| compound | symmetry | experimental value | method | remark | result |
|---|---|---|---|---|---|
| Nb2RhIr5 | Pbam | - | DFT-r2SCAN | - | enthalpy of formation -0.66 eV/atom |
| Sc$_3$MgGa$_2$ | P$\bar{3}$m1 | - | DFT-r2SCAN | - | shear modulus of elasticity 39.4 GPa; modulus of elasticity 100 GPa; Poisson's ratio 0.27; density 4.20 g/cm^3; bulk modulus (K) 72.4 GPa; universal anisotropy factor A$_U$ 3.4 |
| AgIn$_4$SbSe$_8$ | R3m | - | r²SCAN+rVV10 | - | ε″ (interband, 3 eV) 8.6; ε″ (interband, 5 eV) 9.2 |
| Np$_2$O$_2$BrCl | P4mm | - | r²SCAN+U | - | net magnetization 1.33 μ_B/atom |
| SrZn$_6$Al$_4$ | P$\bar{6}$m2 | - | DFT-r2SCAN | - | mean atoms-in-molecules (AIM) charge on Sr 1.35 e; mean atoms-in-molecules (AIM) charge on Zn -0.55 e; mean atoms-in-molecules (AIM) charge on Al 0.48 e |
| Zr2Au4Zn3 | C2/m | - | DFT-r2SCAN | - | real permittivity ε′ at 633 nm -0.35; imaginary relative permittivity (2nk) at 633 nm 23 |
| CaBeAsH | R-3m | - | DFT-r2SCAN | - | n-type DOS effective mass 1.1 m_0; effective density of states for electrons at room temperature 2.9e+19 cm⁻³; CB1–CB2 separation 1.23 eV; hole effective mass m$_h$* 0.44 m_0; hole density-of-states effective mass 1.1 m_0; effective DOS N$_v$ (T = 300 K) 2.7e+19 cm⁻³ |
| Rb$_4$AmF$_{10}$ | C2/m | - | DFT-r2SCAN | - | net magnetization 0.33 μ_B/atom |
| SbF3 | Ama2 | optical gap 4.3 eV (UV-vis-NIR absorption edge) | DFT-HSE06 | - | computed minimum direct band gap 6.35 eV; bandgap calculated with spin–orbit coupling (SOC) 5.80 eV; computed lowest direct bandgap including spin-orbit interaction 6.02 eV |
| Rh$_3$Zn$_8$ | C2/m | - | DFT-r2SCAN | metallic, and in good metals electrons carry most of the heat | B/G ratio 3.40; longitudinal sound velocity 4.75 km/s; shear wave velocity 2.18 km/s; average sound velocity 2.46 km/s; Debye temperature θ$_D$ 307 K; minimum phonon thermal conductivity 0.89 W/(m·K) |
| RbLiSnSe3 | P21/m | - | r²SCAN+rVV10 | - | E_above_hull 34 meV per atom; cohesive energy E$_c$ 3.32 eV/atom; density 4.55 g/cm^3; formation enthalpy with spin-orbit coupling -0.976 eV/atom |
| Zr$_2$AgAu | Pmma | - | DFT-r2SCAN | - | incompressibility 127 GPa |
| La$_2$Pd$_6$Zn | P$\bar{3}$m1 | - | DFT-r2SCAN | - | shear modulus of elasticity 33.5 GPa; modulus of elasticity 91.5 GPa; Poisson's ratio 0.37; density 9.57 g/cm^3; bulk modulus (K) 114 GPa; universal anisotropy factor A$_U$ 1.0 |
| K3NbO(AsO4)2 | Pnma | - | DFT-r2SCAN | - | electron effective mass along the b axis 0.75 m_0 |
| Y$_{11}$Ni$_4$In$_9$ | Cmmm | - | DFT-r2SCAN | - | stiffness matrix element C$_{11}$ 124 GPa; stiffness matrix element C$_{12}$ 39.7 GPa; stiffness matrix element C$_{13}$ 52.5 GPa; stiffness matrix element C$_{22}$ 120 GPa; stiffness matrix element C$_{23}$ 54.6 GPa; stiffness matrix element C$_{33}$ 95.8 GPa |
| Sc$_6$C$_2$NSe$_3$ | C2/m | - | DFT-r2SCAN | - | DOS at E$_F$ 0.22 per eV per atom |
| CuAgAu2 | P4/mmm | - | DFT-r2SCAN | - | CIE L* 85; CIE a* 6; CIELAB yellow-blue coordinate b* 16; C* 17 |
| Fe$_4$Ni$_5$Pt$_4$ | I4/m | - | DFT-r2SCAN | - | main component V$_{zz}$ of the EFG tensor at Fe -2.92 ×10²¹ V/m²; Fe quadrupolar asymmetry parameter η$_Q$ 0.52 |
| Np(BF4)3 | P63/m | - | r²SCAN shifted to the HSE06 gap | - | energy at which direct absorption first reaches 1 per micrometre 4.25 eV; computed onset–gap separation (E$_{onset}$ − E$_{gap}$) 0.00 eV; energy at which direct absorption first reaches 10 per micrometre 7.53 eV; α$_{direct}$ at λ = 589 nm 0.00 per μm; ideal solar cell efficiency for a 0.5 μm thick absorber with direct absorption only 0.0 % |
| Sr$_6$P$_2$NCl$_3$ | C2/m | - | r²SCAN+rVV10 | - | E(VB) − E(VB−1) 0.09 eV |
| CaCr$_2$P$_2$ | I4/mmm | - | DFT-r2SCAN | - | incompressibility 65 GPa |
| K$_2$LiInBi$_2$ | Ibam | - | DFT-HSE06 | - | computed minimum direct band gap 0.69 eV; bandgap calculated with spin–orbit coupling (SOC) 0.00 eV |
| CrFePd$_{14}$ | P4/mmm | - | DFT-r2SCAN | - | DOS at E$_F$ 1.07 per eV per atom |
| Ba$_2$H$_3$At | P$\bar{3}$m1 | - | DFT-r2SCAN | - | hole eff. mass (ab plane) 0.34 m_0; m$_h$* along c 16 m_0 |